compound & symmetry & system & functional & remark & result & observed \\
\hline
PbNb2O6 & R3 & +0.5% biaxial strain in the (0001) plane & PET-OMAD-S (machine-learned potential) & - & energy relative to the unstrained cell 0.427 meV/atom; mean in-plane stress, positive in tension 0.981 GPa & - \\
ZrTiO4 & P21/m & at 6 GPa & LDA & doubtful: the cell's symmetry or starting geometry may have kept it from a lower structure & theoretical smallest direct gap 2.931 eV & ZrTiO4 (alloy, Pbcn) at ambient pressure: band gap 3.65 eV (diffuse reflectance at room temperature) \\